Task: estimate the DFT (PBE) result for LiVS₂ (P3̄m1) (remark: doubtful).
Answer: mean atomic volume 15 Å3/atom
As measured, it has a volume of 15.19 Å³/atom (diffraction).

Task: estimate the PBE+U result for chalcopyrite CuInSe₂.
Answer: calculated minimum direct band gap 0.295 eV
In experiments on it, the band gap is 1.05 eV (chalcopyrite, p-type).

Task: estimate the DFT (PBE) result for VTiSi₂ (Pmmm).
Answer: mean atomic volume 14 Å3/atom

Task: estimate the r²SCAN+D3(BJ) result for AlB7As8 (Pmm2).
Answer: direction-averaged hole mass m_h (harmonic mean) 0.378 m₀

Q: What does DFT-LDA give for RuCoAl₂ (P4/mmm)?
A: The mean atomic volume is 12 Å3/atom.

Q: What does PW91 give for GaSb?
A: The calculated band gap is 0.2 eV.
In the lab, it shows a band gap of 0.67 eV (298 K).

Q: What does MACE-MPA-0 (machine-learned potential) give for ThGa₂ (I4₁/amd) ((001)-plane biaxial strain: +1.6%)?
A: The strain energy is 6.918 meV/atom and the ⟨σ_∥⟩ (tension positive) is 3.014 GPa.

Task: estimate the DFT (PBEsol) result for Ni3Ag3Sn2 (P4mm) (at 6 GPa).
Answer: electronic DOS in a window of about ±0.2 eV centered on the Fermi energy 0.552 states/eV per atom